Computed values

We ran PET-OMAD-S (machine-learned potential) on ZrO2 in P42/nmc and found that its atomic volume is 11.1 Å3/atom. In experiments on it, the volume is 11.13 Å³/atom (diffraction).